Computed values

We ran PET-OMat-S (machine-learned potential) on MnFe2Ni [P4/mmm] and found that its Hill shear modulus is 85.37 GPa, its aggregate Young's modulus Y (VRH) is 212.6 GPa, its elastic stiffness constant C$_{11}$ is 295.1 GPa, its elastic stiffness constant C$_{12}$ is 4.60 GPa, its elastic stiffness constant C$_{13}$ is 114.3 GPa and its elastic stiffness constant C$_{33}$ is 195.7 GPa.

We ran SevenNet-0 (machine-learned potential) on Cu$_3$ZrZn$_2$ [P$\bar{3}$m1] and found that its Hill shear modulus is 29.36 GPa, its aggregate Young's modulus Y (VRH) is 81.52 GPa and its Γ-point frequency of the computational cell's topmost phonon branch is 223.2 cm⁻¹.

We ran DFT (PBE) on TaNb$_2$N$_3$ [R32] and found that its Hill shear modulus is 222.3 GPa, its aggregate Young's modulus Y (VRH) is 541.9 GPa and its enthalpy of mixing ΔH$_{mix}$ from the P$\bar{6}$m2 end members TaN and NbN is -3.007 meV/atom.

We ran DFT (PBE) on tiemannite (HgSe) (remark: doubtful) and found that its Hill shear modulus is 11.55 GPa, its aggregate Young's modulus Y (VRH) is 31.74 GPa, its elastic stiffness constant C$_{11}$ is 49.15 GPa, its elastic stiffness constant C$_{12}$ is 38.08 GPa, its elastic stiffness constant C$_{44}$ is 18.82 GPa and its Poisson's ratio from the Hill-averaged bulk and shear moduli is 0.373. Measurements on it find a shear modulus of 14.8 GPa (isotropic average of measured elastic constants), a C11 of 59.5 GPa (single crystal, 298 K), a C12 of 51 GPa (single crystal), a C44 of 22.01 GPa (300 K, 10 MHz ultrasonic pulse-echo) and a Poisson's ratio of 0.361 (isotropic average of measured elastic constants).

When Ti$_2$NbVN$_4$ [Pmmm] is calculated with PET-OMat-S (machine-learned potential), the Hill shear modulus is 127.3 GPa, the aggregate Young's modulus Y (VRH) is 330.8 GPa and the Poisson's ratio from the Hill-averaged bulk and shear moduli is 0.299.

When ZrSiC$_2$ [R3m] is calculated with PET-MAD-S 1.6 (machine-learned potential) (remark: doubtful: the cell is unstable against strain in DFT), the Hill shear modulus is 61.26 GPa, the aggregate Young's modulus Y (VRH) is 162.6 GPa, the elastic stiffness constant C$_{11}$ is 272.6 GPa, the elastic stiffness constant C$_{12}$ is 75.04 GPa, the elastic stiffness constant C$_{13}$ is 97.10 GPa and the elastic stiffness constant C$_{33}$ is 341.5 GPa.

We ran MACE-MPA-0 (machine-learned potential) on Ir$_2$RhAl$_3$ [P$\bar{3}$m1] and found that its Hill shear modulus is 107.3 GPa, its aggregate Young's modulus Y (VRH) is 280.2 GPa, its Γ-point frequency of the computational cell's topmost phonon branch is 309.6 cm⁻¹, its enthalpy of mixing ΔH$_{mix}$ from the Pm$\bar{3}$m end members IrAl and RhAl is -1.710 meV/atom, its Poisson's ratio from the Hill-averaged bulk and shear moduli is 0.305 and its polycrystalline longitudinal elastic wave velocity v$_l$ is 5.758 km/s.

When BaCd2CTe [P3m1] is calculated with DFT (PBE) (remark: doubtful), the Hill shear modulus is 20.30 GPa, the aggregate Young's modulus Y (VRH) is 52.73 GPa, the elastic stiffness constant C$_{11}$ is 63.69 GPa, the elastic stiffness constant C$_{12}$ is 34.94 GPa, the elastic stiffness constant C$_{13}$ is 28.63 GPa and the elastic stiffness constant C$_{33}$ is 81.95 GPa.

When WMo$_3$Se$_6$Te$_2$ [Pm] is calculated with SevenNet-l3i5+D3(BJ) (machine-learned potential), the Hill shear modulus is 17.54 GPa, the aggregate Young's modulus Y (VRH) is 46.97 GPa and the Poisson's ratio from the Hill-averaged bulk and shear moduli is 0.339.

When NiPt$_3$Pd$_2$Au$_2$ [Fmm2] is calculated with EAM (force field), the Hill shear modulus is 49.74 GPa, the aggregate Young's modulus Y (VRH) is 138.6 GPa, the Γ-point frequency of the computational cell's topmost phonon branch is 208.4 cm⁻¹ and the enthalpy of mixing ΔH$_{mix}$ from the Pmm2 end members Pt$_2$PdAu and Ni$_2$PdAu is -16.32 meV/atom.

When TaWMoAsP2 [Cm] is calculated with SevenNet-l3i5 (machine-learned potential), the Hill shear modulus is 72.86 GPa, the aggregate Young's modulus Y (VRH) is 192.9 GPa, the Γ-point frequency of the computational cell's topmost phonon branch is 396.1 cm⁻¹, the enthalpy of mixing ΔH$_{mix}$ from the Amm2 end members TaWMoP$_3$ and TaWMoAs$_3$ is 25.73 meV/atom, the Poisson's ratio from the Hill-averaged bulk and shear moduli is 0.324 and the polycrystalline longitudinal elastic wave velocity v$_l$ is 5.159 km/s.

We ran PET-MAD-S 1.6 (machine-learned potential) on Sr2Pb2Bi3Cl3 [Cm] and found that its Hill shear modulus is 8.30 GPa, its aggregate Young's modulus Y (VRH) is 22.55 GPa, its Γ-point frequency of the computational cell's topmost phonon branch is 215.3 cm⁻¹, its Poisson's ratio from the Hill-averaged bulk and shear moduli is 0.359, its polycrystalline longitudinal elastic wave velocity v$_l$ is 2.419 km/s and its transverse wave speed c$_T$ in a polycrystalline solid is 1.135 km/s.